Task: estimate the HSE06@PBE result for In2GaAlO6 in R3, #146 (2 GPa).
Answer: theoretical band gap 3.84 eV

Q: What does GGA-PBEsol give for Hf3TaSe7Te in P3m1, #156?
A: The density of states within about 0.4 eV of the Fermi level is 0.289 states/eV per atom.

Q: What does GGA-PBEsol give for CuPt in P4/mmm, #123 (remark: doubtful: it includes the strain energy of another functional's geometry)?
A: The energy of formation is -0.10 eV/atom.

Task: estimate the GGA-PBEsol result for RuCoNiSi6 in P3m1, #156 ((10-10) plane strained biaxially by +0.5%).
Answer: lattice constant c 9.647 Å, density 5.324 g/cm³, mean distance to the nearest neighbour 2.313 Å, shortest distance from Si to its first shell of neighbours 2.263 Å, longest distance from Si to its first shell of neighbours 2.978 Å and strain normal to the (10-10) plane -0.615 %

Task: estimate the optB88-vdW result for Sn3Ge2C in P3m1, #156 ((0001) plane strained biaxially by -1.2%).
Answer: volume 24.1 Å³/atom

Q: What does CHGNet 0.3.0 (machine-learned potential) give for silicon dioxide in C2221, #20 ((001) plane strained biaxially by -1%)?
A: The energy relative to the unstrained cell is 0.634 meV/atom and the mean in-plane stress, positive in tension is -0.591 GPa.

Q: What does GGA-PBE give for H-lanthanum orthoborate in P21/m, #11 (-1% uniaxial strain parallel to [001])?
A: The mean electron mass is 2.77 m_e.

Task: estimate the PBE+U result for Ba3SrNi4F16 in Cm, #8.
Answer: net moment 0.00 μB/atom

Q: What does GFN1-xTB (tight binding) give for Cu3AgBr4 in P-43m, #215 ((001) plane strained biaxially by +2%)?
A: The volume is 26.3 Å³/atom.

Task: estimate the GGA-PBEsol result for IrMn in P4/mmm (+1.5% uniaxial strain along [110]) (remark: doubtful).
Answer: net moment 0.50 μB/atom

Q: What does GGA-PBEsol give for anti-ThCr2Si2-type Er2BiO2 (4 GPa)?
A: The volume is 18.7 Å³/atom.

Task: estimate the r²SCAN result for BaCu2PAs in P4mm, #99 (remark: doubtful).
Answer: density of states within about 0.2 eV of the Fermi level 0.629 states/eV per atom

Task: estimate the MACE-MPA-0 (machine-learned potential) result for ZrSnS4 in I-4 (remark: doubtful: it relaxed to a cell whose proportions differ from the given one's by over 8%).
Answer: volume 35.2 Å³/atom

Q: What does GGA-PBEsol give for Nb2F in Fmmm (remark: without LO-TO splitting)?
A: The top optical phonon is 447 cm-1.

Q: What does HSE06@PBE give for SrAl2SnO6 in P-3m1, #164?
A: The theoretical band gap is 2.55 eV.

Task: estimate the DFT-LDA result for GeBi2Sb2Te7 in P-3m1, #164 ((0001) plane strained biaxially by -3.6%).
Answer: energy relative to the unstrained cell 20.68 meV/atom and mean in-plane stress, positive in tension -3.082 GPa

Q: What does r²SCAN give for an atomically thin sheet of molybdenum(IV) selenide (ε_biax = -1% in plane)?
A: The electron affinity is 3.89 eV.

Q: What does DFT-LDA give for Cd2HgZnS4 in Cm, #8 (remark: doubtful: it includes the strain energy of another functional's geometry)?
A: The energy of formation is -0.59 eV/atom.

Task: estimate the GGA-PBE result for GeZr2NbO8 in P-4m2.
Answer: energy of formation -2.57 eV/atom

Task: estimate the GGA-PBE result for Mo4Ag in Fmmm, #69 (+3% uniaxial strain parallel to [010]).
Answer: longest distance from Mo to its first shell of neighbours 3.333 Å and mean transverse strain -0.830 %

Task: estimate the DFT-LDA result for 1T-PtSe2 in P-3m1 (+1% uniaxial strain along [0001]).
Answer: density of states within about 0.2 eV of the Fermi level 0.251 states/eV per atom, mean Fermi velocity 4.838 10⁵ m/s, energy relative to the unstrained cell 0.198 meV/atom and uniaxial stress, positive in tension 0.519 GPa

Task: estimate the GGA-PBE result for Tb12Mn6Pb in Im-3, #204.
Answer: lattice constant a 9.795 Å

Q: What does DFT-LDA give for rock-salt InN in Fm-3m?
A: The bulk modulus is 190 GPa.
As measured, it has a bulk modulus of 170 GPa.

Task: estimate the HSE06@PBE result for Hf2SnSiO8 in I-4m2, #119 (ε_biax = -4.5% in the (110) plane, all other strains zero).
Answer: theoretical smallest direct gap 6.149 eV